Calculated properties

Mg2ZrTiO6 (space group P4/mmm), at 5 GPa, started as Cmmm by HSE -> computed band gap 2.47 eV
Ag2O7P2Pb (space group P-1), -3% axial strain along [100] at fixed cross-section by GGA-PBEsol -> m_e* 1.34 mₑ
AlSb by DFT-LDA -> ε_s 13.1; vs experimental value: static permittivity 12.04
MoTe2, sheet, -0.8% in-plane biaxial strain by GGA-PBE -> computed band gap 0.00 eV
Sr2RuTiO6 (space group I4/m) by GGA-PBEsol -> mean atomic volume 11.8 A^3/atom
O3-type CoNaO2, at p = 15 GPa by SCAN -> m_h* (harmonic average over directions) 3.638 mₑ
AlO3Sc (space group C2/m), biaxially strained by -0.8% in the (001) plane by GGA-PBE -> mean atomic volume 11.4 A^3/atom; vs experimental value: unstrained AlO3Sc (Pnma): volume 9.30 Å³/atom (283 K, diffraction)
MgS (space group P63mc), biaxially strained by -1.2% in the (0001) plane by DFT-LDA -> E_strain 2.055 meV/atom, mean in-plane normal stress in the tension-positive convention -1.233 GPa
TiGeO4 (space group Cmmm) by GGA-PBE (remark: without LO-TO splitting) -> maximum zone-center phonon frequency (no LO-TO splitting) 772 1/cm
MgS3Zn2 (space group Imm2) by GGA-PBE (remark: doubtful: it includes the strain energy of another functional's geometry) -> formation enthalpy -1.01 eV/atom
Co2GeNi2Si3 (space group Pm), biaxially strained by -0.5% in the (001) plane by GGA-PBE -> longest Ge–X distance (X = first-shell neighbor) 2.629 Å, perpendicular strain ε_⊥ along the (001) normal 0.457 %
Hf3O8Ti (space group P-4m2) by DFT-LDA -> mean atomic volume 10.2 A^3/atom
Cd2GeO6Pb (space group R3) by LAK -> m_e* 0.17 mₑ
Cl4MgZn (space group P-4m2), -1% [110] uniaxial strain by LAK -> m_e* 0.44 mₑ
Cl2Ga (space group Pnna), +3% biaxial strain parallel to (001), zero out-of-plane strain by GGA-PBEsol -> m_e* 1.37 mₑ
Ge5N8Si (space group Pm) by HSE -> computed minimum direct band gap 4.115 eV
marcasite-type FeSe2 (space group Pnnm) by DFT-LDA -> mean atomic volume 15.7 A^3/atom; vs experimental value: volume 16.51 Å³/atom (148 K, diffraction)
CFKO3Sr (space group P-6m2), biaxially strained by +2% in the (0001) plane by GGA-PBE -> perpendicular strain ε_⊥ along the (0001) normal -0.710 %
Fe2Mn (space group I4/mmm), -4.5% [110] uniaxial strain by GGA-PBE (remark: doubtful) -> mean density of states in a window of roughly ±0.2 eV centred on E_F 1.011 states/eV per atom, average v_F 3.321 10⁵ m/s, spin polarization P close to the Fermi level -5.08 %, maximum local spin moment 1.649 μB
Cu2PS2Sc (space group I4/mmm), -1% [100] uniaxial strain by GGA-PBEsol -> mean atomic volume 17.7 A^3/atom
B2F8Mg (space group P-3m1) by PBE+D3(BJ) -> formation enthalpy -3.04 eV/atom
BaO6Sc2Ti (space group R32) by rSCAN -> m_e* 1.07 mₑ
C4CaZr (space group P-1) by r²SCAN -> mean atomic volume 13.1 A^3/atom
Al7N2P3As2 (space group Cm), at 6 GPa by WC -> computed minimum direct band gap 0.775 eV